According to GGA-PBE, GaNb4S8 (space group F-43m) has a formation energy per atom of -1.03 eV per atom.
At the RPBE level, hexagonal InSc3 (space group P63/mmc) shows a formation energy per atom of -0.28 eV per atom.
According to r²SCAN+D3, tetragonal Mo5Si3 (space group I4/mcm) has a formation energy per atom of -0.44 eV per atom. Experimentally, it has a formation enthalpy of -309.8 kJ/mol (tetragonal).
According to PBE+D3, Fe2As (space group P4/nmm) has a formation energy per atom of -0.12 eV per atom.
At the r²SCAN+rVV10 level, B19 PtTi shows a formation energy per atom of -0.99 eV per atom.
At the DFT-LDA level, ThCr2Si2-type Pd2BaAs2 shows a formation energy per atom of -0.80 eV per atom.
According to SCAN, zincblende GaP (space group F-43m) has a formation energy per atom of -0.46 eV per atom. In the lab, it shows a formation enthalpy of -100.2 kJ/mol (zincblende, 298 K).
At the B3LYP level, CsOH (space group Cmc21) shows a formation energy per atom of -1.35 eV per atom. In experiments on CsOH (α), the formation enthalpy is -416.7 kJ/mol (298 K).
At the PBE0 level, Al2CuO4 (space group Fd-3m) shows a formation energy per atom of -2.44 eV per atom. Measurements on it find a formation enthalpy of -1823 kJ/mol (298 K).
According to r²SCANh, NbN (space group Fm-3m) has a formation energy per atom of -1.10 eV per atom. In the lab, NbN (phase not stated) shows a formation enthalpy of -237.7 kJ/mol (298 K).
At the MS2 level, rocksalt YS (space group Fm-3m) shows a formation energy per atom of -2.16 eV per atom.
At the r²SCAN+rVV10 level, triclinic Mo2Ag2O7 shows a formation energy per atom of -1.62 eV per atom.
At the rVV10 level, NaCl-type TmAs shows a formation energy per atom of -1.46 eV per atom. Measurements on it find a formation enthalpy of -72.8 kcal/mol (NaCl structure).
According to vdW-DF2, zinc-blende CdSe (space group F-43m) has a formation energy per atom of -0.62 eV per atom. In the lab, CdSe (α, P63mc) shows a formation enthalpy of -141.9 kJ/mol (298.15 K, from vapour pressure at 813-1013 K, Knudsen effusion).
According to HSEsol, Dy2Ba3P4S16 (space group Pbcn) has a formation energy per atom of -1.36 eV per atom.
At the vdW-DF-cx level, Cd2EuP2 (space group P-3m1) shows a formation energy per atom of -0.65 eV per atom.
At the r²SCANh level, AlI3 (space group P21/c) shows a formation energy per atom of -0.81 eV per atom. In the lab, it shows a formation enthalpy of -72.8 kcal/mol (298 K).
At the RPBE level, BiTeCl (space group P63mc) shows a formation energy per atom of -0.62 eV per atom. As measured, it has a formation enthalpy of -165 kJ/mol (give or take 0.023, at 298 K, from vapour pressures).
At the revTPSS level, MgB4 (space group Pnma) shows a formation energy per atom of -0.14 eV per atom. In experiments on MgB4 (Pnma), the formation enthalpy is -73.67 kJ/mol (calorimetry).
According to revPBE+D3, forsterite (Mg2SiO4) (space group Pnma) has a formation energy per atom of -2.83 eV per atom. Experiment gives it a formation enthalpy of -2173 kJ/mol (forsterite, 298.15 K).
At the LAK level, β-AlK3F6 (space group I4/m) shows a formation energy per atom of -3.52 eV per atom. In experiments on AlK3F6 (I41/a), the formation enthalpy is -795 kcal/mol, or -3.45 eV/atom (298 K).
At the HSE06+D3 level, NH4Cl (space group P-43m) shows a formation energy per atom of -0.71 eV per atom. As measured, NH4Cl (sal ammoniac, Pm-3m) has a formation enthalpy of -0.5431 eV/atom.
At the r²SCAN+rVV10 level, bismoclite (BiOCl) shows a formation energy per atom of -1.50 eV per atom. In the lab, it shows a formation enthalpy of -369 kJ/mol (tetragonal).
According to revPBE, cubic ZrO2 (space group Fm-3m) has a formation energy per atom of -3.16 eV per atom. When ZrO2 (baddeleyite, P21/c) is measured, the formation enthalpy is -258.2 kcal/mol, or -3.732 eV/atom.
According to r²SCAN+rVV10, ferroelectric Sn2P2S6 has a formation energy per atom of -0.43 eV per atom.
According to r²SCAN-L, Fe2P-type Pt2Ge (space group P-62m) has a formation energy per atom of -0.31 eV per atom.
At the r²SCAN+D3 level, C15 Fe2Y shows a formation energy per atom of 0.03 eV per atom.
At the vdW-DF2 level, antifluorite Na2Se (space group Fm-3m) shows a formation energy per atom of -1.22 eV per atom. Experimentally, it has a formation enthalpy of -332.2 kJ/mol (powder, 298.15 K, aqueous solution calorimetry).
At the B3LYP level, Pb2RbBr5 (space group I4/mcm) shows a formation energy per atom of -1.30 eV per atom.
At the HSE06+D3 level, cristobalite-type BPO4 shows a formation energy per atom of -2.44 eV per atom.
According to r2SCAN meta-GGA, 2H-WSe2 (space group P63/mmc) has a formation energy per atom of -0.61 eV per atom. Experiment gives it a formation enthalpy of -190.2 kJ/mol (298.15 K, third-law evaluation of vapour pressures at 1173-1423 K, uncertainty 10 kJ/mol, Knudsen effusion).
According to r²SCAN+D3, tetradymite-type Sb2Te2Se has a formation energy per atom of -0.20 eV per atom.